{"formula": "In3Ga2Te5", "sg": "C2/m", "case": "Sb substituting for In (site 1 of 2), 16.7% Sb", "xc": "DFT-LDA", "density of states within about 0.4 eV of the Fermi level [states/eV per atom]": 0.429}
{"formula": "Nb2MnIn", "sg": "P4/mmm", "xc": "r2SCAN meta-GGA", "density of states within about 0.4 eV of the Fermi level [states/eV per atom]": 0.663}
{"formula": "V3FeN", "sg": "Cmcm", "xc": "HSE06 hybrid DFT", "density of states within about 0.4 eV of the Fermi level [states/eV per atom]": 0.600}
{"formula": "BaMgCuAs2", "sg": "I-4m2", "case": "neutral Cu vacancy, 25-atom cell", "xc": "r2SCAN meta-GGA", "density of states within about 0.4 eV of the Fermi level [states/eV per atom]": 0.517}
{"formula": "HfTa3C3", "sg": "R3m", "case": "substitutional Ti impurity at the Ta site (Ti(Ta)) (site 3 of 3), 1 out of 12", "xc": "r2SCAN+SOC", "density of states within about 0.4 eV of the Fermi level [states/eV per atom]": 0.379}
{"formula": "Sc5Bi3S", "sg": "P6_3/mcm", "case": "substitutional W impurity at the Bi site (W(Bi)), 8.33% W-doped", "xc": "r2SCAN meta-GGA", "density of states within about 0.4 eV of the Fermi level [states/eV per atom]": 0.663}
{"formula": "InBi3Te4", "sg": "I4/mmm", "xc": "r2SCAN meta-GGA", "remark": "doubtful", "density of states within about 0.4 eV of the Fermi level [states/eV per atom]": 0.474}
{"formula": "Nb3S4", "sg": "P-3m1", "case": "substitutional Mo impurity at the Nb site (Mo(Nb)) (site 1 of 2), 1 out of 12", "xc": "rVV10", "density of states within about 0.4 eV of the Fermi level [states/eV per atom]": 0.369}
{"formula": "NiPt", "sg": "P2/m", "experimental value": "Ni0.5Pt0.5 (alloy, Fm-3m): ordered moment 0.28 μB (for Ni, magnetic diffuse neutron scattering)", "xc": "HSE06 hybrid DFT", "density of states within about 0.4 eV of the Fermi level [states/eV per atom]": 0.342, "spin polarisation near the Fermi level [%]": -19.95, "largest spin moment on one atom [μB]": 1.291}
{"formula": "WMo2Ru5", "sg": "Fmm2", "case": "neutral Ru-on-W antisite, 32-atom cell", "xc": "HSE06 hybrid DFT", "density of states within about 0.4 eV of the Fermi level [states/eV per atom]": 0.648}
{"formula": "NbCrNi14", "sg": "P4/mmm", "case": "Zn substituting for Ni (site 1 of 5), 1 in 28", "xc": "r2SCAN meta-GGA", "density of states within about 0.4 eV of the Fermi level [states/eV per atom]": 1.008, "spin polarisation near the Fermi level [%]": -34.70, "largest spin moment on one atom [μB]": 2.420}
{"formula": "Ca3PtGa3Sn2", "sg": "P31m", "case": "Bi substituting for Sn, 1 in 6", "xc": "HSE06 hybrid DFT", "density of states within about 0.4 eV of the Fermi level [states/eV per atom]": 0.236}
{"formula": "GeSb3Se6", "sg": "P1", "xc": "r2SCAN+D3(BJ)", "density of states within about 0.4 eV of the Fermi level [states/eV per atom]": 0.276}
{"formula": "Ni2Al9", "sg": "P2_1/c", "case": "neutral Ni vacancy (V(Ni)), 44 atoms per supercell", "xc": "DFT-LDA", "density of states within about 0.4 eV of the Fermi level [states/eV per atom]": 0.335}
{"formula": "MgNi2Cu3", "sg": "C2/m", "xc": "optB86b-vdW", "density of states within about 0.4 eV of the Fermi level [states/eV per atom]": 0.632}
{"formula": "Ta2Sn2S7Se", "sg": "P3m1", "case": "substitutional P impurity at the S site (P(S)) (site 1 of 7), 1 out of 28", "xc": "HSE06+D3(BJ)", "density of states within about 0.4 eV of the Fermi level [states/eV per atom]": 0.258}
{"formula": "VRu3Te6", "sg": "R-3", "xc": "AM05", "density of states within about 0.4 eV of the Fermi level [states/eV per atom]": 0.503}
{"formula": "Zr2Ru3NiSi3", "sg": "Amm2", "xc": "LAK", "density of states within about 0.4 eV of the Fermi level [states/eV per atom]": 0.556}
{"formula": "Ti2ZnAl", "sg": "P4/mmm", "xc": "r2SCAN meta-GGA", "density of states within about 0.4 eV of the Fermi level [states/eV per atom]": 0.878}
{"formula": "Sr5Pd2Sn", "sg": "Fmmm", "case": "neutral Sr vacancy (V(Sr)) (3-fold site), 32 atoms per supercell", "xc": "rev-vdW-DF2", "density of states within about 0.4 eV of the Fermi level [states/eV per atom]": 0.505}
{"formula": "Zr4CO", "sg": "Pnc2", "case": "neutral Zr vacancy (V(Zr)) (next to 2 C and 1 O), 24 atoms per supercell", "xc": "optPBE-vdW", "density of states within about 0.4 eV of the Fermi level [states/eV per atom]": 0.750}
{"formula": "HfRhAl", "sg": "Pnma", "xc": "r2SCAN meta-GGA", "density of states within about 0.4 eV of the Fermi level [states/eV per atom]": 0.464}
{"formula": "Cd8O5SeTe2", "sg": "Pmm2", "xc": "r2SCAN meta-GGA", "density of states within about 0.4 eV of the Fermi level [states/eV per atom]": 0.103}
{"formula": "Ta4Cr3C7", "sg": "R3", "case": "Ti substituting for Ta (site 1 of 2), 1 in 8", "xc": "r2SCAN meta-GGA", "remark": "doubtful: two programs disagree under PBEsol", "density of states within about 0.4 eV of the Fermi level [states/eV per atom]": 0.287, "net spin moment of the cell [μB]": 14.66}